DFT results

NaZn2 in P6/mmm, at 16 GPa / r²SCAN / density of states within about 0.2 eV of the Fermi level: 0.239 states/eV per atom
ordered Ge0.75Sn0.25 in R3m / r2SCAN+rVV10 / density of states within about 0.2 eV of the Fermi level: 0.048 states/eV per atom
WC-type niobium nitride in P-6m2, -1% [0001] uniaxial strain / LDA+SOC / density of states within about 0.2 eV of the Fermi level: 0.131 states/eV per atom
Ge2SbAuTe5 in P3m1, +2% biaxial strain in the (0001) plane / rev-vdW-DF2 / density of states within about 0.2 eV of the Fermi level: 0.608 states/eV per atom / energy relative to the unstrained cell: 4.782 meV/atom
TaCu intermetallic in Cmmm, in the TaAg lattice / PW91 / density of states within about 0.2 eV of the Fermi level: 0.766 states/eV per atom / mean Fermi velocity: 5.144 10⁵ m/s
In4AuSb5 in Cm / DFT-LDA / density of states within about 0.2 eV of the Fermi level: 0.348 states/eV per atom
rock-salt TiN in Fm-3m, -1.5% biaxial strain in the (110) plane / GGA-PBEsol / density of states within about 0.2 eV of the Fermi level: 0.407 states/eV per atom / mean Fermi velocity: 7.229 10⁵ m/s
ReVS2Se2 in P3m1, at 1.5 GPa / SCAN / density of states within about 0.2 eV of the Fermi level: 0.821 states/eV per atom
yttrium platinum tin phosphide YPt2SnP in P4/nmm / GGA-PBEsol / density of states within about 0.2 eV of the Fermi level: 0.427 states/eV per atom
titanium iridium silicide Ti3IrSi4 in Pm, -3% axial strain along [001] at fixed cross-section / r²SCAN / density of states within about 0.2 eV of the Fermi level: 0.451 states/eV per atom
bcc cesium / r²SCAN / density of states within about 0.2 eV of the Fermi level: 1.180 states/eV per atom / mean Fermi velocity: 6.159 10⁵ m/s
CoPt2Ni intermetallic in Pmmm, -1.5% (001) biaxial strain / DFT-LDA / density of states within about 0.2 eV of the Fermi level: 1.324 states/eV per atom / mean Fermi velocity: 2.940 10⁵ m/s / spin polarisation near the Fermi level: -28.62 % / largest spin moment on one atom: 1.737 μB
tantalum phosphide in P6_3/mmc / GGA-PBEsol / density of states within about 0.2 eV of the Fermi level: 0.345 states/eV per atom / mean Fermi velocity: 3.702 10⁵ m/s
tantalum hafnium carbide TaHf2C3 in Immm, in the TaTi2C3 lattice / GGA-PBE / density of states within about 0.2 eV of the Fermi level: 0.212 states/eV per atom / Drude plasma energy (mean over directions): 6.061 eV / resistivity times mean free path, ρλ (mean over directions): 11.04 10⁻¹⁶ Ω m²
TaMoS2Se2 in P-6m2 / DFT-LDA (remark: doubtful: the average over energy may be far from the value at the Fermi level itself, and can even change the other way) / density of states within about 0.2 eV of the Fermi level: 0.455 states/eV per atom
rocksalt scandium nitride in Fm-3m, [110], [001] shear strain component = +1.12% / PW91 / density of states within about 0.2 eV of the Fermi level: 0.022 states/eV per atom / energy relative to the unstrained cell: 0.760 meV/atom / shear stress: 1.881 GPa
NbSSe, freestanding sheet / GGA-PBE / density of states within about 0.2 eV of the Fermi level: 0.939 states/eV per atom
Ni4Zn in R-3m, -1.6% uniaxial strain along [0001] / GGA-PBE / density of states within about 0.2 eV of the Fermi level: 1.404 states/eV per atom / spin polarisation near the Fermi level: -62.99 % / largest spin moment on one atom: 0.619 μB / energy relative to the unstrained cell: 2.425 meV/atom / uniaxial stress, positive in tension: -4.420 GPa
SiSn in Pmm2 / rSCAN (remark: doubtful) / density of states within about 0.2 eV of the Fermi level: 0.043 states/eV per atom
Ge2C3 in R-3m / r²SCAN / density of states within about 0.2 eV of the Fermi level: 0.176 states/eV per atom
Fe5Pt2 intermetallic in C2/m / GGA-PBE / density of states within about 0.2 eV of the Fermi level: 0.970 states/eV per atom / spin polarisation near the Fermi level: -53.40 % / largest spin moment on one atom: 2.739 μB
Nb2Mo2S5Se3, sheet, +1% biaxial strain in its plane / PW91 / density of states within about 0.2 eV of the Fermi level: 0.538 states/eV per atom
In3GaSb2Bi2 in Cm / PBE+D3(BJ) (remark: doubtful) / density of states within about 0.2 eV of the Fermi level: 0.040 states/eV per atom
tantalum nitride in P6_3/mmc / GGA-PBE / density of states within about 0.2 eV of the Fermi level: 0.258 states/eV per atom
TiSe2, sheet / LDA+SOC / density of states within about 0.2 eV of the Fermi level: 0.295 states/eV per atom
barium manganese phosphide BaMn2P2 in I4/mmm / SCAN / density of states within about 0.2 eV of the Fermi level: 0.526 states/eV per atom / spin polarisation near the Fermi level: -19.85 % / largest spin moment on one atom: 1.889 μB [experiment: BaMn2P2 (ThCr2Si2-type tetragonal, I4/mmm): ordered moment = 4.2 μB (powder, for Mn, neutron diffraction)]
InGa3P3Sb in Pmm2, +2.4% [100] uniaxial strain / optB88-vdW / density of states within about 0.2 eV of the Fermi level: 0.012 states/eV per atom / energy relative to the unstrained cell: 3.936 meV/atom / uniaxial stress, positive in tension: 2.089 GPa
B2 W0.5Mo0.5 / DFT-LDA / density of states within about 0.2 eV of the Fermi level: 0.526 states/eV per atom / mean Fermi velocity: 6.561 10⁵ m/s / Drude plasma energy (mean over directions): 7.944 eV / resistivity times mean free path, ρλ (mean over directions): 6.629 10⁻¹⁶ Ω m²
Mn6SnGeC2 in P4/mmm / DFT-LDA (remark: doubtful: the average over energy may be far from the value at the Fermi level itself, and can even change the other way) / density of states within about 0.2 eV of the Fermi level: 0.776 states/eV per atom / spin polarisation near the Fermi level: -40.36 %
TaTiSi2 in R-3m, on the lattice of WTiSi2 / DFT-LDA / density of states within about 0.2 eV of the Fermi level: 0.557 states/eV per atom / mean Fermi velocity: 4.187 10⁵ m/s
zinc silicon phosphide in P3m1 / GGA-PBE / density of states within about 0.2 eV of the Fermi level: 0.183 states/eV per atom / mean Fermi velocity: 3.279 10⁵ m/s
tantalum niobium nitride Ta5NbN3 in Cm, +2% (001) biaxial strain / DFT-LDA / density of states within about 0.2 eV of the Fermi level: 0.362 states/eV per atom